Computed values

formula & space group & case & method & volume [Å³ per atom] & experiment \\
\hline
tetragonal In2FeF4 & I4/mmm, tetragonal & - & CHGNet 0.3.0 (machine-learned potential) & 17.3 & - \\
half-Heusler MgNiBi & F-43m, cubic & - & r²SCAN & 19.9 & - \\
trigonal In2AlAs2Sb & P3m1, trigonal & (0001) plane strained biaxially by -1.6% & r²SCAN & 28.0 & - \\
WNb6 & Fmmm & +1.2% uniaxial strain along [100] & GFN1-xTB (tight binding) & 18.6 & - \\
HfTi2V2N5 & R-3m & -1.6% uniaxial strain along [0001] & PET-OMat-S (machine-learned potential) & 9.7 & - \\
cubic perovskite CsCdF3 & Pm-3m, cubic & - & SCAN & 17.9 & - \\
Co2Ni2SiGe3 & Pm & +1.6% biaxial strain in the (001) plane & GGA-PBEsol & 12.8 & - \\
triclinic AlCu & P-1, triclinic & ε_[001] = -2%, uniaxial & r²SCAN & 13.6 & unstrained AlCu (C2/m): volume 14.03 Å³/atom (diffraction) \\
hexagonal TiMoN2 & P63/mmc, hexagonal & - & PET-OMat-S (machine-learned potential) & 9.9 & - \\
orthorhombic Fe2Co3Ni3 & Pmmm, orthorhombic & (001) plane strained biaxially by +4.5% & GGA-PBE & 11.5 & - \\
monoclinic ordered WSe1.75Te0.25 & Pm, monoclinic & (001) plane strained biaxially by +0.8% & r2SCAN+D3(BJ) & 21.5 & - \\
rhombohedral Co2Ni2Cu & R-3m, rhombohedral & - & GGA-PBEsol & 10.6 & - \\
half-Heusler HfNiSi & - & ε_[001] = +1.5%, uniaxial & optB86b-vdW & 16.0 & - \\
orthorhombic NbSe2F & P212121, orthorhombic & - & SevenNet-l3i5 (machine-learned potential) & 27.5 & - \\
monoclinic HfTa3O8 & C2/m, monoclinic & - & GGA-PBE & 12.2 & - \\
rhombohedral ordered Mg0.4Zn0.6S & R3m, rhombohedral & (0001) plane strained biaxially by +1.5% & PET-MAD-S 1.6+D3(BJ) (machine-learned potential) & 20.9 & - \\